Simulation summary

crystal; space group; case; theory; remark; result; experiment
HfZr4S3Se7; P3m1; -; rVV10; -; computed smallest direct gap 0.886 eV; -
H2InBr5; P1; keeping the H2GaBr5 lattice; rev-vdW-DF2; -; computed smallest direct gap 2.596 eV; -
TiHfN2S; I4mm; biaxial ε∥ = +1%, (001) plane; r2SCAN meta-GGA; -; computed smallest direct gap 1.025 eV; -
Tl3SeCl; C2/m; -; HSE06 hybrid DFT; -; computed smallest direct gap 1.525 eV; -
indium aluminum antimonide (InAl3Sb4); Pmm2; -0.8% [100] uniaxial strain; vdW-DF2; doubtful: the gap is so narrow that the bands may be crossed or inverted; computed smallest direct gap 0.046 eV; -
InGaPSb; Pmm2; +3% uniaxial strain along [100], other dimensions held; SCAN0; -; computed smallest direct gap 1.325 eV; -
Ga2Sb2TeS3Se2; P1; on the lattice of Ga2Al2TeS3Se2; rev-vdW-DF2; -; computed smallest direct gap 0.533 eV; -
Zn3MgS3Se; Amm2; biaxial ε∥ = -3%, (001) plane; PBEsol0; -; computed smallest direct gap 3.655 eV; -
magnesium zinc oxide (Mg3ZnO4); Cmmm; external pressure of 8 GPa; HSE06 hybrid DFT; -; computed smallest direct gap 5.705 eV; -
TiCdAg2S2Se2; Fmm2; -; HSE06 hybrid DFT; -; "computed smallest direct gap 1.922 eV; hole mass (harmonic mean over directions) 0.856 m_e"; -
alpha-Mg3Sb2; -; +1.5% [0001] uniaxial strain; HSE06 hybrid DFT; -; computed smallest direct gap 1.781 eV; -
GeSi7; R3m; -; mBEEF; -; computed smallest direct gap 1.853 eV; -
cerium tin oxide (CeSnO4); P4/mmm; biaxial ε∥ = -3%, (001) plane; HISS; -; "computed smallest direct gap 3.299 eV; energy relative to the unstrained cell 37.25 meV/atom; mean in-plane stress, positive in tension -17.72 GPa"; -
Cs2RbScF6; Fm-3m; on the lattice of Cs2RbAlF6; HSE06 hybrid DFT; -; computed smallest direct gap 9.538 eV; -
BaF2; P-62m; -; HSE06 hybrid DFT; -; computed smallest direct gap 8.416 eV; BaF2 (Fm-3m): smallest direct gap 11.0 eV (far-UV reflectance)
GeSi9; Imm2; keeping the SnSi9 lattice; GGA-PBEsol; -; computed smallest direct gap 0.740 eV; -
Pb4P2IBr; P2/m; -; LC-ωPBE; -; computed smallest direct gap 3.396 eV; -
Ga4BAs5; I-4m2; -; r²SCAN+D3(BJ); -; computed smallest direct gap 0.756 eV; -
potassium yttrium niobium oxide (KY2NbO6); R3; -; HSE06 hybrid DFT; -; computed smallest direct gap 5.399 eV; -
CeNI; P4/nmm; -; r²SCAN+D3(BJ); -; computed smallest direct gap 1.369 eV; -
SrNbNO2; I4cm; +1% uniaxial strain along [110]; r²SCAN0; -; "computed smallest direct gap 3.885 eV; energy relative to the unstrained cell 1.046 meV/atom; uniaxial stress, positive in tension 2.541 GPa"; unstrained SrNbNO2 (perovskite, I4/mcm): band gap 1.8 eV (powder, UV-vis diffuse reflectance spectroscopy)
potassium lead selenide (K2PbSe2); P-3m1; -; r²SCANh; -; computed smallest direct gap 2.528 eV; -
zirconium titanium hafnium oxide (Zr2TiHfO8); C222; -; r²SCAN0; -; computed smallest direct gap 5.710 eV; -
gallium lead bromide (Ga2PbBr6); R3; biaxial ε∥ = -3%, (0001) plane; r²SCAN+D3(BJ); -; computed smallest direct gap 3.135 eV; -